Simulation summary

Cd4PbS3Te2 (Cm, monoclinic)
functional: LDA
computed smallest direct gap: 1.410 eV

NaN3 (C2/m)
functional: PBEsol
remark: doubtful
volume: 14.4 Å³/atom

La2TiZnAs2O2 (P-4m2, tetragonal), -0.75% strain applied along the [100] axis
functional: r2SCAN
volume: 19.2 Å³/atom

SrCuSF (P4/nmm, tetragonal)
functional: OFR2
volume: 16.4 Å³/atom
expt.: volume 16.94 Å³/atom (diffraction)

MnTiCl6 (R-3)
functional: SevenNet-l3i5 (machine-learned potential)
volume: 23.7 Å³/atom

ordered Nb2In0.5Ga0.5C (P-6m2, hexagonal), -1.6% biaxial strain parallel to (0001)
functional: PET-MAD-S 1.6 (machine-learned potential)
energy relative to the unstrained cell: 6.584 meV/atom
mean in-plane stress, positive in tension: -4.479 GPa

Co2As (I4/mmm, tetragonal)
functional: HSEsol
computed band gap: 0.00 eV

Al2TeSe4 (C2/m, monoclinic)
functional: r²SCAN+D3(BJ)
hole mass (harmonic mean over directions): 0.682 m_e

In2Ga5Bi7 (R3m, rhombohedral)
functional: MACE-MPA-0 (machine-learned potential)
bulk modulus: 38 GPa

RuNi2Pt2Pd (P4/mmm, tetragonal)
functional: HSEsol
magnetic moment: 0.54 μB/atom

Zr2Nb2Ge3 (C2/m, monoclinic), +2.25% biaxial strain parallel to (001)
functional: HSE06
volume: 18.9 Å³/atom

V3MnGa2C2 (P3m1, trigonal)
functional: optB88-vdW
density of states within about 0.4 eV of the Fermi level: 0.619 states/eV per atom
spin polarisation near the Fermi level: 3.58 %
largest spin moment on one atom: 2.300 μB

SrAgCoF6 (Cc, monoclinic)
functional: r2SCAN
magnetic moment: 0.44 μB/atom

ZnSc2O (R-3m, rhombohedral)
functional: r2SCAN
volume: 15.2 Å³/atom

Ca3GeO5 (P-43m)
functional: LDA
hole mass (harmonic mean over directions): 1.971 m_e

Cu3NiAl6 (Amm2, orthorhombic)
functional: r2SCAN
density of states within about 0.2 eV of the Fermi level: 0.353 states/eV per atom

Sc4PTeSeS (P2/m, monoclinic)
functional: HSE06
computed band gap: 0.00 eV

Mn2Fe3Al4 (P-3m1, trigonal)
functional: WC
magnetic moment: 0.71 μB/atom

Sr2MnNbO6 (Fm-3m), started as Fm-3m
functional: r2SCAN
formation energy: -3.00 eV/atom

NbSiSe (P4/nmm, tetragonal), -1.6% biaxial strain parallel to (001)
functional: rev-vdW-DF2
volume: 18.1 Å³/atom

Ca2N2I (C2/c, monoclinic)
functional: HSE06
computed band gap: 0.00 eV

FeBiO4 (I41/a, tetragonal)
functional: PBEsol
lowest optical phonon at the zone centre (negative if imaginary): 76.71 cm⁻¹

Ag7Cu (R-3m, rhombohedral), -3% biaxial strain parallel to (0001)
functional: PET-OMat-S (machine-learned potential)
volume: 16.6 Å³/atom

CF4 phase II, pressurized to 0.5 GPa
functional: HSE06+D3
computed band gap: 11.98 eV